Computed values

* IBr3 [P-1], at 1 GPa: r²SCAN+D3(BJ) volume 32.4 Å³ per atom
* B2 RhGa [Pm-3m]: TM volume 13.5 Å³ per atom [lab value: volume 13.55 Å³/atom (diffraction)]
* LaNiO6Br [P312]: mBEEF (remark: not the ground state) volume 12.7 Å³ per atom
* UBC (uranium boron carbide) [Cmcm], under biaxial strain of +2.4% in the (001) plane: PET-OMat-S (machine-learned potential) volume 12.2 Å³ per atom
* CO2 [P42/mnm]: LDA volume 11.4 Å³ per atom [lab value: CO2 (Pa-3): volume 14.82 Å³/atom (150 K, diffraction)]
* UO2F2 (uranyl difluoride) [R-3m]: LDA volume 14.5 Å³ per atom [lab value: volume 16.03 Å³/atom (diffraction)]
* Tl6Co5Mn [Cmmm]: HSE (remark: doubtful) volume 20.3 Å³ per atom
* Bi2Al2Ca [P6_3/mmc]: MACE-MPA-0 (machine-learned potential) volume 30.8 Å³ per atom
* Nb4Ni [C2/m]: GGA-PBEsol volume 16.1 Å³ per atom
* Si2C3 [Imma]: r²SCAN+D3(BJ) volume 11.0 Å³ per atom
* Bi2SSeTe [Pm]: r²SCAN+D3(BJ) volume 30.1 Å³ per atom
* HfSiO4 (hafnium orthosilicate) [Cmmm]: AM05 volume 10.2 Å³ per atom [lab value: HfSiO4 (I41/amd): volume 10.73 Å³/atom (diffraction)]